First-principles data

When VRu2Ni (P4/mmm) is calculated with PBEsol+DMFT, the calculated band-gap energy is 0.00 eV.

We ran r2SCAN on a neutral Pd antisite on the Mn site in MnPd2Ga (I4/mmm) (32-atom cell, from the pure elements) and found that its E_f is 0.19 eV.

When the (010) surface of CoCrP2 (Pmc21) (11.5 Å film) is calculated with PBEsol, the work function is 4.45 eV.

We ran PBEsol on an In dopant on a Ca site in tetragonal CaCl2 (1 in 8) and found that its calculated largest gap near EF is 2.506 eV and its calculated HOMO-LUMO gap is 0.000 eV. When undoped CaCl2 (Pnnm) is measured, the band gap is 10.5 eV (single crystal, XPS and quantum yield).

When AuAg4In (Cmmm) is calculated with HSE12, the mean density of states in a window of roughly ±0.2 eV centred on EF is 0.236 states/eV per atom.

When ε-InSe (P-6m2) is calculated with r²SCAN+D3(BJ), the unit-cell parameter a is 4.023 angstrom and the c is 16.88 angstrom. As measured, InSe (P-6m2) has a = 4.005, c = 16.64 Å (X-ray diffraction).

When Zr6Sn2O (P4/mnc) is calculated with r2SCAN, the mean density of states in a window of roughly ±0.4 eV centred on EF is 0.636 states/eV per atom.

When a (0 1 0)-oriented surface of AlBN2 (Pc) (11.3 Å film) is calculated with PBEsol, the surface formation energy is 2.37 J/m2.